[GGA-PBEsol] bismuth dioxide (No. 136): unit-cell edge length a = 5.102 Å, c-axis length = 3.524 Å, ρ_calc = 8.724 g/cm^3, average nearest-neighbor distance = 2.219 Å
[GGA-PBE] lithium hexafluorophosphate (No. 148), (0001) plane strained biaxially by +2%: unit-cell edge length a = 5.168 Å, c-axis length = 12.71 Å, ρ_calc = 2.574 g/cm^3, average nearest-neighbor distance = 1.690 Å, min. P–1NN distance = 1.633 Å, maximum distance from P to its first-shell neighbors = 1.633 Å; vs experimental value: unstrained LiPF6 (R-3): density 2.84 g/cm³; unstrained LiPF6 (rhombohedral, hexagonal axes, R-3): a = 4.932, c = 12.65 Å
[GGA-PBEsol] Si2GeN4 (P21/m): unit-cell edge length a = 7.742 Å, lattice parameter b = 2.965 Å, c-axis length = 7.772 Å, ρ_calc = 3.959 g/cm^3, average nearest-neighbor distance = 1.749 Å, cell angle beta (conventional cell) = 119.6 deg
[GGA-PBEsol] Mg3Cd2ZnSe6 (P1), Cm order with 50% unlike pairs: unit-cell edge length a = 4.201 Å, lattice parameter b = 8.037 Å, c-axis length = 9.983 Å, ρ_calc = 4.428 g/cm^3, average nearest-neighbor distance = 2.537 Å
[GGA-PBE] L12 scandium trialuminide: unit-cell edge length a = 4.106 Å, ρ_calc = 3.019 g/cm^3, average nearest-neighbor distance = 2.904 Å, min. Al–1NN distance = 2.904 Å, maximum distance from Al to its first-shell neighbors = 2.904 Å; vs experimental value: a = 4.1 Å (Cu3Au type), density 3.032 g/cm³ (X-ray density)
[GGA-PBEsol] Rb4PCl (No. 187), under an applied pressure of 0.5 GPa: unit-cell edge length a = 5.640 Å, c-axis length = 7.320 Å, ρ_calc = 3.362 g/cm^3, average nearest-neighbor distance = 3.306 Å, min. P–1NN distance = 3.256 Å, maximum distance from P to its first-shell neighbors = 3.675 Å
[r²SCAN] PdPb2 (I4/mcm): unit-cell edge length a = 6.945 Å, c-axis length = 5.897 Å, ρ_calc = 12.16 g/cm^3, average nearest-neighbor distance = 2.975 Å, min. Pd–1NN distance = 2.948 Å, maximum distance from Pd to its first-shell neighbors = 2.988 Å; vs experimental value: a = 6.863, c = 5.84 Å (powder XRD)
[GGA-PBEsol] AlGaN2 (No. 156), +1.5% [1-100] uniaxial strain: unit-cell edge length a = 3.178 Å, c-axis length = 5.082 Å, ρ_calc = 4.705 g/cm^3, average nearest-neighbor distance = 1.912 Å, min. Al–1NN distance = 1.900 Å, maximum distance from Al to its first-shell neighbors = 1.917 Å
[GGA-PBEsol] NiPdPtFe (No. 47), (100) plane strained biaxially by +2.4%: unit-cell edge length a = 3.505 Å, lattice parameter b = 3.879 Å, c-axis length = 3.900 Å, ρ_calc = 13.03 g/cm^3, average nearest-neighbor distance = 2.614 Å, min. Pd–1NN distance = 2.614 Å
[r²SCAN] MgAl2CGe (P3m1), +1.2% uniaxial strain along [0001]: unit-cell edge length a = 3.739 Å, c-axis length = 6.371 Å, ρ_calc = 3.507 g/cm^3, average nearest-neighbor distance = 2.280 Å, min. Mg–1NN distance = 2.695 Å, maximum distance from Mg to its first-shell neighbors = 2.953 Å
[GGA-PBEsol] SnSi9C2 (No. 8), -3% [010] uniaxial strain: unit-cell edge length a = 12.27 Å, lattice parameter b = 3.482 Å, c-axis length = 10.45 Å, ρ_calc = 3.237 g/cm^3, average nearest-neighbor distance = 2.078 Å, min. C–1NN distance = 1.911 Å
[GGA-PBE] Cu2NiPt (No. 12), under an applied pressure of 3 GPa: unit-cell edge length a = 8.624 Å, lattice parameter b = 2.662 Å, c-axis length = 4.441 Å, ρ_calc = 12.66 g/cm^3, average nearest-neighbor distance = 2.547 Å, min. Ni–1NN distance = 2.552 Å
[GGA-PBE] zinc sulfate (No. 216), under an applied pressure of 4.5 GPa: unit-cell edge length a = 7.718 Å, ρ_calc = 2.332 g/cm^3, average nearest-neighbor distance = 1.532 Å, min. O–1NN distance = 1.462 Å, maximum distance from O to its first-shell neighbors = 1.462 Å, volume change = -5.288 %; vs experimental value: ZnSO4 (zinkosite, Pnma) at ambient pressure: density 3.883 g/cm³ (298 K)
[GGA-PBE] Cd2SSe (No. 166), (0001) plane strained biaxially by +1.6%: unit-cell edge length a = 4.038 Å, c-axis length = 19.23 Å, ρ_calc = 6.160 g/cm^3, average nearest-neighbor distance = 2.812 Å, min. Se–1NN distance = 2.864 Å, maximum distance from Se to its first-shell neighbors = 2.864 Å
[GGA-PBEsol] Sn6SiO8 (No. 186), (0001) plane strained biaxially by -2.4%: unit-cell edge length a = 7.088 Å, c-axis length = 11.94 Å, ρ_calc = 5.553 g/cm^3, average nearest-neighbor distance = 1.938 Å, min. Sn–1NN distance = 2.068 Å, maximum distance from Sn to its first-shell neighbors = 2.099 Å; vs experimental value: unstrained Sn6SiO8 (P63mc): a = 7.374, c = 11.96 Å (diffraction)
[r²SCAN] MoNbGe2Si2 (No. 22), -1.5% [100] uniaxial strain: unit-cell edge length a = 4.715 Å, lattice parameter b = 8.673 Å, c-axis length = 8.695 Å, ρ_calc = 7.291 g/cm^3, average nearest-neighbor distance = 2.554 Å, min. Si–1NN distance = 2.529 Å